Simulation summary

Calculations on ScAlB<sub>4</sub> (No. 191) with r2SCAN yield a volume of 9.2 Å³/atom.
With r2SCAN+rVV10, we obtain for Rb<sub>3</sub>InAs<sub>2</sub> (No. 72) a volume of 36.0 Å³/atom.
Calculations on Ca<sub>3</sub>Ni<sub>2</sub>BN<sub>4</sub> (No. 115) with r2SCAN yield a volume of 14.0 Å³/atom.
Calculations on AcHO (No. 166) with r2SCAN+D4 yield a volume of 17.4 Å³/atom.
With r2SCAN, we obtain for RuPdBe<sub>2</sub> (No. 225) a volume of 10.8 Å³/atom.
In experiments on AlPS4 (P222), the volume is 23.99 Å³/atom (diffraction). Calculations on AlPS4 (I222) with rev-vdW-DF2 yield a volume of 24.3 Å³/atom.
With r2SCAN+rVV10, we obtain for Tl<sub>2</sub>Ac<sub>2</sub>SnTe<sub>5</sub> (No. 8) a volume of 38.0 Å³/atom.
Calculations on KNi<sub>2</sub>Te<sub>2</sub> (No. 139) with r2SCAN yield a volume of 24.0 Å³/atom.
Measurements on RbAlO2 (Fd-3m) find a volume of 15.47 Å³/atom (diffraction). Calculations on RbAlO<sub>2</sub> (No. 122) with r2SCAN yield a volume of 15.5 Å³/atom.
Calculations on KSn2As2 (C2/m) with r2SCAN yield a volume of 28.6 Å³/atom.
Calculations on Ba<sub>8</sub>Bi<sub>2</sub>P<sub>3</sub>I (No. 5) with r2SCANh yield a volume of 38.9 Å³/atom.
With r2SCAN+rVV10, we obtain for AgBiCdSe₃ (P3m1) a volume of 24.0 Å³/atom.
Calculations on CsSb<sub>2</sub> (No. 12) with r2SCAN+rVV10 yield a volume of 39.8 Å³/atom.
As measured, AgBiTe2 (P-3m1) has a volume of 29.89 Å³/atom (diffraction). Calculations on AgBiTe2 (Fdd2) with r2SCAN+D4 yield a volume of 30.2 Å³/atom.
As measured, TiNiSn (F-43m) has a volume of 17.47 Å³/atom (diffraction). With r2SCAN, we obtain for half-Heusler TiNiSn a volume of 17.2 Å³/atom.
Experiment gives CaAu2 (Imma) a volume of 21.88 Å³/atom (diffraction). With PBEsol, we obtain for CaAu<sub>2</sub> (No. 191) a volume of 21.7 Å³/atom.
With r2SCAN, we obtain for HfZr2N3 (Immm) a volume of 11.9 Å³/atom.
Calculations on KZnHF2 (P4/mmm) with r2SCAN yield a volume of 12.5 Å³/atom.
Calculations on Ti(CN<sub>2</sub>)<sub>2</sub> (No. 60) with r2SCAN+D4 yield a volume of 13.6 Å³/atom.
Calculations on Li<sub>3</sub>LaSb<sub>2</sub> (No. 164) with r2SCAN+rVV10 yield a volume of 22.9 Å³/atom.
Calculations on CsCuF<sub>4</sub> (No. 140) with r2SCAN yield a volume of 19.7 Å³/atom.
Calculations on La2NBrCl2 (C2/m) with r2SCAN yield a volume of 25.5 Å³/atom.
When KIO3 (P1) is measured, the volume is 17.76 Å³/atom (diffraction). With r2SCAN, we obtain for KIO<sub>3</sub> (No. 7) a volume of 17.8 Å³/atom.
In experiments on Cu2ZnSnSe4 (I-42m), the volume is 22.93 Å³/atom (diffraction). Calculations on kesterite-type Cu<sub>2</sub>ZnSnSe<sub>4</sub> with r2SCAN yield a volume of 23.1 Å³/atom.